Computed values

hexagonal NaAgHfF6 [#174]
functional: HSE
computed least direct gap: 5.78 eV

hexagonal GdRuPb [#189]
functional: r²SCAN
net magnetic moment: 2.33 μB per atom

trigonal Fe(OH)Cl [#164]
functional: r²SCAN+rVV10
density: 3.34 g/cm³
energy above competing phases: 114 meV/atom
cohesive energy: 3.95 eV/atom

monoclinic ZnIn2S4 [#7]
functional: r²SCAN+rVV10
volume: 23.8 Å³ per atom
lab value: ZnIn2S4 (R3m): volume = 22.65 Å³/atom (diffraction)

trigonal BaLa2ThO6 [#164], gap: HSE06, wavelength: 589, thickness: 500
functional: r²SCAN with independent particles and HSE06's gap
electronic permittivity by independent particles: 4.06

orthorhombic MnCrS2 [#51]
functional: r²SCAN
largest atomic moment: 4.23 μB
magnetisation: 0.00 T
lead of parallel spins over the best other order: -129 meV per magnetic atom

Ba2PbHfO6 [P4/mbm]
functional: HSE
computed least direct gap: 1.96 eV
density: 8.39 g/cm³
energy above competing phases: 2 meV/atom

orthorhombic MnPd2F6 [#41]
functional: r²SCAN+U
volume: 12.4 Å³ per atom

orthorhombic MgCoGe [#74]
functional: r²SCAN
largest atomic moment: 1.00 μB
magnetisation: 0.25 T
size of the spin polarisation at Fermi level: 24 %
lead of parallel spins over the best other order: 4.4 meV per magnetic atom

K2Mn3CuP3 [Ama2]
functional: r²SCAN
volume: 19.9 Å³ per atom

tetragonal Ba2La2Cu2Ti2O11 [#123]
functional: r²SCAN
computed band gap: 0.46 eV

monoclinic Na4Al3Si3O12(O2) [#5]
functional: GGA-PBEsol
density: 2.32 g/cm³

orthorhombic LiFe2F6 [#65]
functional: r²SCAN+U
formation energy: -2.72 eV per atom

Na2Cd4S5 [R3m]
functional: r²SCANh
formation energy: -0.94 eV per atom

rhombohedral WRe2Rh2 [#166], no spin
functional: r²SCAN
formation energy: -0.07 eV per atom

orthorhombic VCl2 [#58]
functional: r²SCAN+rVV10
computed band gap: 2.00 eV

Fe8Sb [R-3]
functional: r²SCAN
density: 8.31 g/cm³
energy above competing phases: 19 meV/atom
cohesive energy: 4.41 eV/atom
states at Fermi level: 0.50 per eV per atom

rhombohedral Ag3GeS3 [#148]
functional: GGA-PBE
net magnetic moment: 0.00 μB per atom

orthorhombic LiRhTiO4 [#74]
functional: r²SCAN
density: 4.98 g/cm³
energy above competing phases: -3 meV/atom
cohesive energy: 5.56 eV/atom
lab value: LiRhTiO4 (spinel, Fd-3m): density = 4.94 g/cm³ (X-ray)

Cs2NaCeBr6 [Fm-3m]
functional: PBEsol with Hubbard-I f levels
computed gap in the Hubbard-I limit, where it is zero or a 4f level sets it: 3.7 eV

orthorhombic Li3CoO4 [#31]
functional: r²SCAN+U
net magnetic moment: 0.00 μB per atom

tetragonal NdVO4 [#141], temperature: 1200
functional: PET-OMat corrected by r²SCAN, by classical dynamics
mean linear thermal expansion from 300 K to 1200 K in dynamics under a potential corrected by DFT: 5.6 10⁻⁶/K

orthorhombic Pd3Pb2S2 [#51]
functional: GGA-PBE
formation energy: -0.41 eV per atom

hexagonal Sr2BN2I [#187]
functional: r²SCAN+rVV10
density: 4.09 g/cm³
energy above competing phases: 16 meV/atom
cohesive energy: 5.04 eV/atom
lab value: Sr2BN2I (monoclinic): density = 3.936 g/cm³ (calculated from X-ray cell)